Q: What does PBE give for a two-dimensional structure of SnMg2Br6?
A: The unit-cell parameter a is 3.997 angstrom, the lattice constant b is 21.38 angstrom and the height difference Δz between the highest and lowest atoms is 3.280 angstrom.

Task: estimate the PBEsol result for LiC6 (Cmmm).
Answer: unit-cell parameter a 4.312 angstrom, lattice constant b 7.471 angstrom and c 3.657 angstrom

Task: estimate the LDA result for TiZrPb2O6 (P4mm).
Answer: unit-cell parameter a 3.967 angstrom and c 8.290 angstrom

Q: What does PBEsol give for Al substituting for Si (3-fold site) in Si2CGe (Pmn21) (25% Al doping)?
A: The unit-cell parameter a is 3.234 angstrom, the lattice constant b is 7.212 angstrom, the c is 5.187 angstrom, the average bond length at the dopant site (3 nearest neighbors) is 2.023 angstrom and the relative change in volume per atom is 2.288 %.

Task: estimate the PBE result for Ag substituting for Au in Au2LaSi2 (I4/mmm) (substituted fraction x = 1/10).
Answer: unit-cell parameter a 4.383 angstrom, c 10.32 angstrom, average bond length at the dopant site (4 nearest neighbors) 2.631 angstrom and relative change in volume per atom 0.019 %

Q: What does PBE+D3(BJ) give for Pd2Te2SeS (P3m1)?
A: The unit-cell parameter a is 3.875 angstrom and the c is 19.14 angstrom.

Task: estimate the rev-vdW-DF2 result for 2H-WTe2 (P63/mmc).
Answer: unit-cell parameter a 3.540 angstrom, c 14.17 angstrom, calculated density 9.480 g/cc, average nearest-neighbor distance ⟨d_NN⟩ 2.734 angstrom and mean interlayer spacing ⟨d⟩ 7.085 angstrom
In experiments on WTe2 (orthorhombic, Pmn21), the density is 9.44 g/cm³.

Q: What does PBEsol give for a (110) film of HfRu (about 9 Å thick)?
A: The unit-cell parameter a is 3.203 angstrom, the lattice constant b is 4.529 angstrom, the average nearest-neighbor distance ⟨d_NN⟩ is 2.712 angstrom and the height difference Δz between the highest and lowest atoms is 6.826 angstrom.

Task: estimate the r2SCAN result for Sc2YN3 (P4/mmm).
Answer: unit-cell parameter a 3.299 angstrom and c 13.92 angstrom

Q: What does PBE give for As substituting for N (site 3 of 6) in AlGa2N3 (P3m1) (substituted fraction x = 1/18)?
A: The unit-cell parameter a is 3.237 angstrom, the c is 15.77 angstrom, the average bond length at the dopant site (4 nearest neighbors) is 2.314 angstrom and the relative change in volume per atom is 4.750 %.

Q: What does PBEsol give for Sb substituting for Se in NiBaSe2 (R-3m) (substituted fraction x = 1/16)?
A: The unit-cell parameter a is 4.131 angstrom, the c is 19.20 angstrom, the average bond length at the dopant site (3 nearest neighbors) is 2.570 angstrom and the relative change in volume per atom is 0.727 %.

Q: What does PBEsol give for Te substituting for Sb in Mn2CuAgSb2 (P-4m2) (substituted fraction x = 1/8)?
A: The unit-cell parameter a is 3.948 angstrom, the c is 6.821 angstrom, the average bond length at the dopant site (9 nearest neighbors) is 2.946 angstrom and the relative change in volume per atom is 0.610 %.

Q: What does r2SCAN give for sulvanite-type TaCu3S4?
A: The unit-cell parameter a is 5.495 angstrom, the calculated density is 5.001 g/cc, the average nearest-neighbor distance ⟨d_NN⟩ is 2.325 angstrom and the avg. distance from S to its 4 NNs is 2.344 angstrom.
As measured, it has a = 5.514 Å (powder).

Q: What does PBE give for Bi substituting for Sn in SnPtSe (P213) (substituted fraction x = 1/8)?
A: The unit-cell parameter a is 6.392 angstrom, the average bond length at the dopant site (4 nearest neighbors) is 2.744 angstrom and the relative change in volume per atom is 1.233 %.

Q: What does r2SCAN give for B substituting for C (next to 1 Nb, 4 Ta and 1 Ti) in NbTa2TiC4 (Cmmm) (25% B doping)?
A: The unit-cell parameter a is 6.338 angstrom, the lattice constant b is 8.919 angstrom, the c is 3.167 angstrom, the average bond length at the dopant site (6 nearest neighbors) is 2.248 angstrom and the relative change in volume per atom is 2.251 %.

Q: What does PBEsol give for Si substituting for B (site 2 of 3) in Al2B3N5 (Cm) (16.7% Si doping)?
A: The unit-cell parameter a is 9.168 angstrom, the lattice constant b is 2.808 angstrom, the c is 6.966 angstrom, the average bond length at the dopant site (4 nearest neighbors) is 1.765 angstrom and the relative change in volume per atom is 4.654 %.

Task: estimate the PBEsol result for Ni2MgO4 (I41/a).
Answer: unit-cell parameter a 5.841 angstrom and c 8.072 angstrom

Task: estimate the PBE+D3(BJ) result for ZnPbSe2 (R3m).
Answer: unit-cell parameter a 4.054 angstrom, c 23.71 angstrom, calculated density 6.357 g/cc, average nearest-neighbor distance ⟨d_NN⟩ 2.592 angstrom and mean interlayer spacing ⟨d⟩ 7.902 angstrom

Task: estimate the r2SCAN result for Al2O3 (R3m).
Answer: unit-cell parameter a 3.002 angstrom and c 17.34 angstrom

Task: estimate the PBEsol result for ordered Ta0.5Nb0.5N (Pmm2).
Answer: unit-cell parameter a 2.930 angstrom, lattice constant b 8.596 angstrom and c 5.074 angstrom

Q: What does PBE+D3(BJ) give for SnBaF4 (P4/nmm)?
A: The unit-cell parameter a is 4.403 angstrom, the c is 10.87 angstrom, the calculated density is 5.232 g/cc, the average nearest-neighbor distance ⟨d_NN⟩ is 2.343 angstrom and the mean interlayer spacing ⟨d⟩ is 10.87 angstrom.
In the lab, it shows a = 4.352 Å (298 K, neutron powder diffraction) and a density of 5.15 g/cm³ (tetragonal, X-ray density).

Task: estimate the PBEsol result for a (110) thin film of CdAu2Ca (film thickness ~7 Å).
Answer: unit-cell parameter a 4.863 angstrom, lattice constant b 6.877 angstrom, average nearest-neighbor distance ⟨d_NN⟩ 2.902 angstrom and height difference Δz between the highest and lowest atoms 5.204 angstrom

Q: What does r2SCAN give for Al substituting for Ge in MgGeP2 (I-42d) (substituted fraction x = 1/8)?
A: The unit-cell parameter a is 5.767 angstrom, the c is 10.60 angstrom, the average bond length at the dopant site (4 nearest neighbors) is 2.353 angstrom and the relative change in volume per atom is 0.194 %.

Task: estimate the r2SCAN result for CdHg2ZnS2Se2 (Pmm2).
Answer: unit-cell parameter a 4.147 angstrom, lattice constant b 8.407 angstrom, c 5.925 angstrom, calculated density 6.440 g/cc, average nearest-neighbor distance ⟨d_NN⟩ 2.491 angstrom and avg. distance from Cd to its 4 NNs 2.593 angstrom

Task: estimate the PBE result for IrCaSi3 (I4mm).
Answer: unit-cell parameter a 4.218 angstrom and c 9.891 angstrom
Measurements on it find a = 4.196 Å (298 K, powder X-ray diffraction).

Task: estimate the r2SCAN result for P substituting for S (next to 1 Mo and 2 Re) in ReMoS2Te2 (Imm2) (25% P doping).
Answer: unit-cell parameter a 7.051 angstrom, lattice constant b 7.318 angstrom, c 10.32 angstrom, average bond length at the dopant site (3 nearest neighbors) 2.364 angstrom and relative change in volume per atom 0.010 %

Task: estimate the PBE result for 4H-Ag.
Answer: unit-cell parameter a 2.912 angstrom, c 9.714 angstrom, calculated density 10.04 g/cc, average nearest-neighbor distance ⟨d_NN⟩ 2.912 angstrom and minimum distance between any two atoms 2.912 angstrom
When it is measured, a = 2.886, c = 10 Å (diffraction). When Ag (Fm-3m) is measured, the density is 10.5 g/cm³ (bulk).

Task: estimate the PBE+D3(BJ) result for As substituting for S (site 1 of 3) in TiSnS3Se (P3m1) (8.33% As).
Answer: unit-cell parameter a 3.587 angstrom, c 11.20 angstrom, average bond length at the dopant site (3 nearest neighbors) 2.605 angstrom and relative change in volume per atom -1.463 %

Q: What does PBE+D3(BJ) give for 1T-SnSSe?
A: The unit-cell parameter a is 3.754 angstrom, the c is 5.908 angstrom, the calculated density is 5.291 g/cc, the average nearest-neighbor distance ⟨d_NN⟩ is 2.643 angstrom and the avg. distance from Sn to its 6 NNs is 2.657 angstrom.

Q: What does PBE give for rock-salt PbSe (Fm-3m)?
A: The unit-cell parameter a is 6.218 angstrom, the calculated density is 7.908 g/cc, the average nearest-neighbor distance ⟨d_NN⟩ is 3.109 angstrom and the avg. distance from Se to its 6 NNs is 3.109 angstrom.
In experiments on it, a = 6.12 Å (cubic, 298 K) and the density is 8.15 g/cm³ (300 K).

Task: estimate the PBEsol result for δ-WN.
Answer: unit-cell parameter a 2.847 angstrom, c 2.878 angstrom, calculated density 16.26 g/cc, average nearest-neighbor distance ⟨d_NN⟩ 2.185 angstrom and minimum distance between any two atoms 2.185 angstrom
Experiment gives it a = 2.893, c = 2.826 Å (hexagonal, WC type (Bh), possibly oxygen-containing) and a density of 15940 kg/m³ (hexagonal).

Q: What does PBE give for Fe3Co2Pt (P2/m)?
A: The unit-cell parameter a is 3.949 angstrom, the lattice constant b is 3.252 angstrom, the c is 6.159 angstrom, the calculated density is 10.65 g/cc, the average nearest-neighbor distance ⟨d_NN⟩ is 2.496 angstrom and the avg. distance from Pt to its 14 NNs is 2.730 angstrom.